Simulation summary

We ran PBE on trigonal AlGaInN3 (#156) and found that its calculated largest energy gap near the Fermi level is 0.864 eV and its calculated highest occupied to lowest unoccupied eigenvalue gap is 0.864 eV.
We ran Vashishta (force field) on quartz (SiO2) (#154) and found that its atomic volume is 12.6 Å³ per atom. In the lab, it shows a volume of 12.58 Å³/atom (298 K, diffraction).
When orthorhombic ordered Sn0.5Si0.25Ge0.25O2 (#44) is calculated with MACE-MPA-0+D3(BJ) (machine-learned potential), the atomic volume is 10.5 Å³ per atom.
We ran PBE+D3(BJ) on a neutral Ga vacancy in In2GaAlN4 (Pm) (32-atom cell) and found that its total spin magnetic moment of the cell is 3 μB and its largest local spin magnetic moment μ_spin is 0.578 μB.
When the (010) surface of orthorhombic ordered Ge0.75Si0.25 (#44) (H-terminated 13.1 Å slab) is calculated with r2SCAN, the calculated band gap is 0.71 eV.
We ran r2SCAN on a neutral W vacancy in a sheet of WSSe (36-atom cell, from the pure elements) and found that its E_form is 5.97 eV.
We ran PBEsol on the (11-20) surface of CrPtTe2 (P-3m1) (8.4 Å film) and found that its mean distance to the closest neighbouring atom is 2.674 Å, its film thickness measured between the outermost atomic centers is 6.518 Å and its shortest interatomic contact is 2.635 Å.
We ran PBEsol on orthorhombic Ir2MoZrSi2 (#26) and found that its DOS within ~0.4 eV of EF is 0.499 states/eV per atom, its Hill-averaged shear modulus GH is 116.0 GPa, its polycrystalline Young's modulus (Hill) is 301.4 GPa, its Hill-averaged Poisson ratio is 0.299, its longitudinal acoustic velocity (polycrystalline average) is 5.882 km s⁻¹ and its vt (polycrystal) is 3.148 km s⁻¹.